Task: estimate the HSE06 result for BaRuAs [P4/nmm] (under biaxial strain of -1% in the (001) plane) (remark: without LO-TO splitting).
Answer: highest zone-center phonon frequency 285 cm⁻¹

Q: What does PBEsol give for Sr3STe2 [I4/mmm] (remark: doubtful)?
A: The mean electron effective mass is 0.34 electron masses.

Task: estimate the vdW-DF3-opt1 result for AlBN2 [Pmn2_1] (under 4 GPa).
Answer: calculated smallest direct gap 4.576 eV

Q: What does PBEsol give for Mg3PBr3 [Pm] (remark: doubtful)?
A: The hole mass (harmonic mean over directions) is 0.602 m_e.

Task: estimate the r²SCAN result for Sr2Au [I4/mmm].
Answer: formation energy -0.55 eV per atom

Q: What does r²SCAN give for Ba2TiPdO6 [Fm-3m] (lattice fixed to that of Ba2ZrPdO6)?
A: The calculated smallest direct gap is 0.655 eV.

Task: estimate the r²SCAN+D3(BJ) result for AgNCO [Cmcm].
Answer: calculated band gap 2.31 eV
In the lab, it shows an optical gap of 4.0 eV (optical).

Task: estimate the r²SCAN result for LaTeO3F [P-1] (uniaxial [100] strain of -0.5%).
Answer: longest distance from Te to its first shell of neighbours 1.884 Å

Task: estimate the TM result for RaPdO3 [P63mc].
Answer: calculated band gap 1.54 eV

Q: What does CHGNet 0.3.0 (machine-learned potential) give for Ba2AuIn3 [Cm] (under biaxial strain of -1.5% in the (001) plane)?
A: The volume is 32.0 Å³ per atom.

Q: What does PBEsol give for Y2ZrAg3 [P-3m1] (lattice fixed to that of Y2ZrRh3)?
A: The resistivity times mean free path, ρλ (along c) is 8.832 10⁻¹⁶ Ω m².

Task: estimate the WC result for Sr4CaS5 [I4/mmm].
Answer: volume 26.0 Å³ per atom

Q: What does r²SCAN+D3(BJ) give for SiH3Br [Cmc2_1] (under 1 GPa)?
A: The calculated band gap is 5.13 eV.

Task: estimate the PBEsol result for MgZnO2 [R3m] (under biaxial strain of -1% in the (0001) plane).
Answer: strain normal to the (0001) plane 0.752 %

Task: estimate the PBEsol result for TiNb2Ta2N5 [P3m1] (lattice fixed to that of TiNb2Mo2N5).
Answer: resistivity at 300 K 29.8 μΩ cm

Task: estimate the HSE06 result for half-Heusler NaMgP [F-43m].
Answer: calculated band gap 2.37 eV

Q: What does r²SCAN+rVV10 give for h-BN [P6_3/mmc] (starting from the P63/mmc structure)?
A: The calculated smallest direct gap is 5.176 eV.
Measurements on BN (hexagonal (h-BN), P63/mmc) find a smallest direct gap of 6.4 eV (film, 300 K, photocurrent spectroscopy).

Task: estimate the PBEsol result for VPt2Al [Fm-3m].
Answer: lowest optical phonon at the zone centre (negative if imaginary) 44.76 cm⁻¹

Task: estimate the HSE06 result for LaAuSn [P6_3mc] (under biaxial strain of -1% in the (0001) plane).
Answer: calculated band gap 0.00 eV

Task: estimate the LDA result for Ti2Mo2C3 [C2/m] (+2.25% biaxial strain in the (001) plane).
Answer: density of states within about 0.2 eV of the Fermi level 0.423 states/eV per atom

Task: estimate the r²SCAN result for AuGeBi [P3m1].
Answer: elastic constant C13 56.48 GPa, elastic constant C33 70.60 GPa, elastic constant C44 19.08 GPa, Poisson's ratio (Hill average) 0.417, longitudinal speed of sound in a polycrystal 2.224 km/s and transverse speed of sound in a polycrystal 0.838 km/s

Q: What does HSE06 give for Zn2OS [I-42d] (-3.6% biaxial strain in the (100) plane, other dimensions held)?
A: The calculated band gap is 2.82 eV.
Measurements on ZnO0.5S0.5 (alloy) find a band gap of 2.6 eV (films by pulsed laser deposition and ALD).

Task: estimate the mBEEF result for YMn2Si2 [I4/mmm] (remark: doubtful).
Answer: formation energy -0.54 eV per atom

Q: What does r²SCAN give for Mn2VO4 [C2/m] (lattice fixed to that of Zn2VO4) (remark: doubtful: this method may have relaxed the cell to another structure than the given one)?
A: The lowest optical phonon at the zone centre (negative if imaginary) is 109.1 cm⁻¹.

Q: What does MACE-MPA-0 (machine-learned potential) give for PbSe2O6 [P2_1/c]?
A: The formation energy is -0.97 eV per atom.

Task: estimate the PBEsol result for scheelite-type ScVO4 (under biaxial strain of +2% in the (110) plane).
Answer: volume 10.4 Å³ per atom
In the lab, unstrained ScVO4 (I41/amd) shows a volume of 11.79 Å³/atom (296 K, diffraction).

Q: What does PBEsol give for Al4SnO8 [C2/m]?
A: The mean electronic relative permittivity is 3.308 and the long-wavelength refractive index (mean over directions) is 1.819.

Q: What does LDA give for In4NSb3 [P3m1]?
A: The volume is 28.6 Å³ per atom.

Q: What does HSEsol give for TiTaPtAl3 [Amm2]?
A: The volume is 15.3 Å³ per atom.

Task: estimate the r²SCAN result for CuIn2AsSe2 [I-4m2] (under biaxial strain of -3% in the (001) plane).
Answer: volume 25.3 Å³ per atom

Q: What does r²SCAN+D4 give for In3GaSb2As6 [P3m1]?
A: The density of states within about 0.4 eV of the Fermi level is 0.152 states/eV per atom.

Q: What does MACE-MPA-0 (machine-learned potential) give for Cd2InPN4 [Pmn2_1]?
A: The volume is 13.9 Å³ per atom.